| Formula | Space group | System | Method | Remark | Result | experimental value |
|---|---|---|---|---|---|---|
| TlSbO2 | I-4 | - | r²SCAN | - | total magnetic moment per atom 0.00 μB/atom | - |
| BaCaSi₄ | I4̄m2, no. 119 | (112) facet | r²SCAN | - | work function 3.43 eV | - |
| RhVO4 | Cmm2 | - | r²SCAN+U | - | elastic shear modulus 71 GPa; Young's modulus 193 GPa | - |
| Pb4AsSe3 | Pm-3m | - | r²SCAN+rVV10 | - | total magnetic moment per atom 0.06 μB/atom | - |
| AgPd4O5 | P42/m | - | r²SCAN | the magnetic order is undecided | maximum atomic magnetic moment μ_max 0.25 μ_B; volume magnetization μ0M 0.08 T; unsigned degree of spin polarisation at EF 36 %; energetic preference for ferromagnetism over the lowest-lying alternative ordering 3 meV per magnetic atom | - |
| Y3AuO | Cmcm | - | r²SCAN | - | elastic shear modulus 43 GPa; Young's modulus 111 GPa | - |
| Hf₂Ir | Fd3̄m, no. 227 | - | r²SCAN | - | volume per atom 19.6 Å^3/atom | - |
| BiInO₃ | R3c, no. 161 | - | r²SCAN | - | calculated smallest direct gap 3.73 eV | - |
| ScSnS₃ | C2/m, no. 12 | - | r²SCAN | - | elastic shear modulus 28 GPa; Young's modulus 68 GPa | - |
| TiNb₂C₃ | C2/m, no. 12 | spin-orbit: if heavy | anisotropic Eliashberg theory in r²SCAN | - | superconducting transition temperature from anisotropic Eliashberg theory in r2SCAN, including any correction for spin-orbit coupling 8.2 K | - |
| CuGaGeTe₄ | I4̄, no. 82 | - | HSE06 | - | formation energy from the elements -0.27 eV/atom | - |
| WTe₃O₉ | P3̄, no. 147 | - | r²SCAN+rVV10 | - | volume per atom 14.4 Å^3/atom | - |
| Be2BPN4 | I-4 | temperature: 300 | HSE06 | - | largest principal value of the lattice thermal conductivity tensor at 300 K (HSE06, phonon BTE) 314.64 W/mK; directionally averaged lattice thermal conductivity κL of the isotopically pure crystal at 300 K from the HSE06 phonon BTE 299.82 W/mK; relative contribution of four-phonon processes to the scattering of heat-carrying modes at 300 K, from the Boltzmann transport equation with HSE06 1.5 %; thermal-conductivity-weighted median phonon mean free path at 300 K from HSE06 BTE calculations 255.7 nm; κ_lat (a axis, 300 K, HSE06 BTE) 274.29 W/mK; bb component of the lattice thermal conductivity tensor at 300 K (BTE with HSE06 force constants) 274.29 W/mK | - |
| Zr6CCl12 | R-3 | - | HSE06 | - | Raman scattering efficiency of the strongest peak above 50 cm⁻¹ (HSE06) 2956.9 10⁻⁹ per cm and steradian; HSE06-calculated total Raman efficiency S_tot for shifts above 50 cm⁻¹ without LO lines 11783.9 10⁻⁹ per cm and steradian; area of the most intense Raman band as a percentage of the total spectral area (HSE06) 25 %; maximum phonon frequency ω_max at Γ (HSE06, no NAC) 697 cm-1 | - |
| InGa12AlN14 | P3 | - | r²SCAN | - | elastic shear modulus 109 GPa; Young's modulus 275 GPa | - |
| Ga₂BiSb | I4̄2d, no. 122 | (101) facet | r²SCAN+rVV10 | - | surface energy per unit area 0.70 J m-2 | - |
| Tm₄As₃S₃ | P4mm, no. 99 | (111) facet | r²SCAN | - | surface energy per unit area 0.75 J m-2 | - |
| Tl₄Al₃Ge₃O₁₂F | P4̄3n, no. 218 | (211) facet | r²SCAN | may be polar | surface energy per unit area 0.96 J m-2 | - |
| Al₄BCP | Imma, no. 74 | - | time-dependent r²SCAN | - | main EELS peak energy (TDDFT) 18.3 eV | - |
| CaIn2O4 | Fd-3m | - | r²SCANh | - | static dielectric constant ε0 9.0 | - |
| SiO2 | I41/a | - | a learned potential, harmonic, on a structure that the potential relaxed and DFT didn't | - | lowest zone-center optical phonon frequency (MLIP, imaginary shown as negative) -16 cm-1; maximum phonon frequency at Γ from a machine-learned interatomic potential (no NAC) 1249 cm-1; lowest vibrational wavenumber among modes that double the unit cell (machine-learned force field, negative when imaginary) -38 cm-1; wavenumber of the largest imaginary mode from a machine-learned force field (written as negative, 0 if absent) -38 cm-1; phonon ω_max (MLIP) 1313 cm-1 | SiO2 (P42/mnm): highest zone-centre phonon = 966.2 cm⁻¹ (Raman) |
| CuAsTe₂ | Cc, no. 9 | - | r²SCAN+rVV10 | - | calculated band gap 0.44 eV | - |
| HgGa₂Te₂ | P6̄m2, no. 187 | carriers: holes, per-atom: 0.05 | r²SCAN | - | SC transition temperature (r2SCAN, hole-doped, 0.05 h⁺/atom) 0.0 K; r2SCAN superconducting transition temperature from anisotropic theory with 0.05 holes per atom 0.0 K; r2SCAN electron-phonon coupling constant λ at a doping of 0.05 holes per atom 0.16; ω_log (r2SCAN, 0.05 holes/atom) 7.1 meV | - |
| InGa₂N₃ | Cmc2₁, no. 36 | temperature: 300 | Boltzmann equation in r²SCAN+rVV10 | - | direction-averaged lattice thermal conductivity κL at 300 K from dispersion-corrected r2SCAN 75.9 W/mK; r2SCAN BTE phonon thermal conductivity κph in the direction of poorest heat conduction at 300 K 55.09 W/mK; κph anisotropy ratio (max/min, 300 K, r2SCAN-BTE) 1.74; mean fractional phonon linewidth at T = 300 K from r²SCAN Boltzmann transport calculations 0.24 %; ratio of coherence conductivity κc to total lattice thermal conductivity κL at 300 K (BTE with the r2SCAN functional) 0.15 % | - |
| Mg₄ZrN₃ | R3̄m, no. 166 | - | r²SCAN | - | width of the transparency window above the lowest plasmon 0.00 eV; width of the hyperbolic energy window 0.65 eV; C* 26; L* value 54; CIELAB red–green component 26; b* 4 | - |
| SrB2O4 | Pbcn | - | r²SCAN0 | - | calculated band gap 7.89 eV | - |
| rhombohedral Al₄C₃ | - | - | r²SCAN | - | total magnetic moment per atom 0.00 μB/atom | - |
| Ga₄Sb₃P | I4̄2m, no. 121 | - | r²SCAN | - | volume per atom 26.4 Å^3/atom | - |
| CuBe₄N₃ | R3̄m, no. 166 | - | r²SCAN+rVV10 | - | total magnetic moment per atom 0.00 μB/atom | - |
| ScZr₃Te₄ | P3̄m1, no. 164 | - | r²SCAN+rVV10 | - | elastic shear modulus 61 GPa; Young's modulus 150 GPa | - |
| HgZnGeS₄ | I4̄, no. 82 | (121) facet | r²SCAN+rVV10 | - | surface energy per unit area 0.54 J m-2 | - |
| MgZnTe2 | Pna21 | (320) surface | r²SCAN | - | surface energy per unit area 0.31 J m-2 | - |